| crystal | space group | system | functional | remark | result | expt. |
|---|---|---|---|---|---|---|
| CuCoRhF₆ | P312, No. 149 | spins parallel | CAM-B3LYP | - | largest spin moment on one atom 2.766 μB | - |
| BaFeIrO₆ | P312, No. 149 | at 1.5 GPa | vdW-DF-cx | doubtful | largest spin moment on one atom 1.613 μB | - |
| sodium manganese(III) oxide | P2/c, No. 13 | +0.75% uniaxial strain along [001] | PBEsol | - | largest spin moment on one atom 3.435 μB; energy relative to the unstrained cell 0.138 meV/atom; uniaxial stress, positive in tension 0.772 GPa | unstrained NaMnO2 (C2/m): ordered moment 2.92 μB (for Mn, neutron powder diffraction) |
| Li3CeSb2 | P-3m1 | +3.6% shear strain between [11-20] and [1-100] | r²SCAN+SOC | - | largest spin moment on one atom 0.993 μB; largest orbital moment on one atom, in size 0.206 μB | - |
| SrOsF6 | R-3 | on the lattice of BaOsF6 | PBEsol | - | largest spin moment on one atom 1.152 μB | - |
| Ba₂MnO₃ | P3̄m1, No. 164 | - | HSE03 | - | largest spin moment on one atom 4.594 μB | - |
| iron triiodide | R3̄, No. 148 | on the lattice of RuI3 | HSE06 | - | largest spin moment on one atom 3.971 μB | - |
| Ce2S2Te | P-3m1 | - | r2SCAN | - | largest spin moment on one atom 0.965 μB | - |
| C12H14MnN4O14 | P-1 | at 0.5 GPa | PBE0-1/3 | - | largest spin moment on one atom 4.523 μB | - |
| β-bismuth iron oxide | - | at 2 GPa | HSE06 | not the ground state | largest spin moment on one atom 4.240 μB | BiFeO3 (perovskite, R3c) at ambient pressure: ordered moment 3.7 μB (for Fe, neutron diffraction) |
| TlPrCdSe₃ | Cmcm, No. 63 | on the lattice of CsPrCdSe3 | HISS | - | largest spin moment on one atom 1.994 μB | - |
| KLaRu₂O₆ | C2/m, No. 12 | - | HSE06 | - | largest spin moment on one atom 1.374 μB | - |
| Cr₂Ni₂₁B₆ | Fm3̄m, No. 225 | - | PBE | - | largest spin moment on one atom 2.640 μB | - |
| SrLaFe₂O₅ | P4/mmm, No. 123 | - | HISS | - | largest spin moment on one atom 4.008 μB | - |
| VTi₄S₆Se₄ | P3m1, No. 156 | - | HSE06 | - | largest spin moment on one atom 1.368 μB | - |
| FeOCl | P2/c | - | rVV10+SOC | - | largest spin moment on one atom 3.583 μB; largest orbital moment on one atom, in size 0.031 μB | - |
| Na₂FeGeS₄ | C2, No. 5 | spins up-up-down | r2SCAN | - | largest spin moment on one atom 3.250 μB; energy relative to the parallel start 3.309 meV per Fe atom | - |
| Na₂FeBr₄ | Cmmm, No. 65 | spins parallel | r2SCAN | - | largest spin moment on one atom 3.508 μB | - |
| CeMnCuGe₂ | I4̄m2, No. 119 | - | PBEsol | - | largest spin moment on one atom 2.989 μB | - |
| FePtNi₂Si₅ | Imm2, No. 44 | - | LDA | doubtful | largest spin moment on one atom 0.001 μB | - |
| Ti₂Fe₂RhPdAl₂ | P4̄m2, No. 115 | - | AM05 | - | largest spin moment on one atom 0.024 μB | - |
| CsK2RhO2 | I4/mmm | +3% biaxial strain in the (001) plane | PBEsol | - | largest spin moment on one atom 1.300 μB; energy relative to the unstrained cell 5.791 meV/atom; mean in-plane stress, positive in tension 1.352 GPa | - |
| BaV₃O₈ | C2/m, No. 12 | on the lattice of CaV3O8 | r2SCAN | - | largest spin moment on one atom 0.897 μB | - |
| NpNi₂ | R3̄m, No. 166 | +0.5% uniaxial strain along [0001] | r2SCAN | doubtful: the result may have an error that comes from the set-up or the analysis | largest spin moment on one atom 3.324 μB | - |
| calcite-type iron(III) borate | R3̄c, No. 167 | - | r²SCAN+rVV10 | - | largest spin moment on one atom 4.109 μB | ordered moment 4.7 μB (for Fe, 77 K) |
| Sr₂MnWO₆ | P2₁/c, No. 14 | +2.4% biaxial strain in the (100) plane | HSE06 | not the ground state | largest spin moment on one atom 4.446 μB; energy relative to the unstrained cell 10.86 meV/atom; mean in-plane stress, positive in tension 5.505 GPa | unstrained Sr2MnWO6 (P21/c): ordered moment 4.54 μB (for Mn, 2.4 K, neutron powder diffraction) |
| β-oxygen | - | +2% biaxial strain in the (0001) plane | rVV10 | - | largest spin moment on one atom 0.646 μB; energy relative to the unstrained cell 0.412 meV/atom; mean in-plane stress, positive in tension 0.173 GPa | - |
| ZnNiO₂ | Pmmm, No. 47 | - | MN15 | - | largest spin moment on one atom 1.600 μB | - |
| Cd₂FeHgTe₄ | Pmm2, No. 25 | +0.75% uniaxial strain along [010] | BEEF-vdW | - | largest spin moment on one atom 3.213 μB | - |
| AgNi₂VS₄ | P4̄2m, No. 111 | - | HSE06 | - | largest spin moment on one atom 0.904 μB | - |
| copper(II) hexafluorozirconate | I4/m, No. 87 | - | r²SCAN+D3(BJ) | - | largest spin moment on one atom 0.821 μB; energy relative to the P-3 structure -112.7 meV/atom | - |
| La₂Ni₂O₅ | C2/c, No. 15 | at 4 GPa | r2SCAN | - | largest spin moment on one atom 1.577 μB | - |